DFT-PBEsol gives SrMg2Bi2 intermetallic in P-3m1, No. 164 an atomic volume of 31 A^3/atom.

optPBE-vdW gives CrMn2Ni in P4/mmm (-0.75% uniaxial strain along [100]) (remark: doubtful) an atomic volume of 12 A^3/atom.

rVV10 gives HgGaBr4 (mercury gallium bromide) in P-1, No. 2 (at a pressure of 3 GPa) an atomic volume of 28 A^3/atom.

rev-vdW-DF2 predicts that AlSBr in C2/m has an atomic volume of 26 A^3/atom.

DFT (LDA) predicts that Au (gold) in Fm-3m, No. 225 has an atomic volume of 17 A^3/atom. When Au (Fm-3m) is measured, the volume is 16.88 Å³/atom (293 K, diffraction).

optB88-vdW predicts that TaNb2Sb3 (tantalum niobium antimonide) in Imm2, No. 44 has an atomic volume of 22 A^3/atom.

TM predicts that NiAl4Pb intermetallic in P4/mmm, No. 123 has an atomic volume of 19 A^3/atom.

DFT-PBEsol predicts that GaAl5P6 (gallium aluminum phosphide) in P-4m2, No. 115 has an atomic volume of 20 A^3/atom.